Simulation summary

Calculations on Al8Bi8SrBa15O48 in R3m with DFT-r2SCAN yield a volume per atom of 13.6 A^3/atom.
Calculations on MnGd2N2 in I4/mmm with DFT-r2SCAN yield a volume per atom of 15.7 A^3/atom.
With DFT-r2SCAN, we obtain for MoNbTi3C5 in R3m a volume per atom of 10.4 A^3/atom.
Calculations on Zr6N7 in R-3 with DFT-r2SCAN yield a volume per atom of 12.8 A^3/atom.
Calculations on AlFeF6 in R-3 with r2SCAN+U yield a volume per atom of 11.6 A^3/atom.
Calculations on Be3P2 in I-42d with DFT-r2SCAN yield a volume per atom of 13.2 A^3/atom.
As measured, InF3 (R-3c) has a volume of 15.19 Å³/atom (diffraction). Calculations on InF3 in R-3c with r2SCAN+rVV10 yield a volume per atom of 13.9 A^3/atom.
With r2SCAN+rVV10, we obtain for TaOBr3 in P4_2/mnm a volume per atom of 25.8 A^3/atom.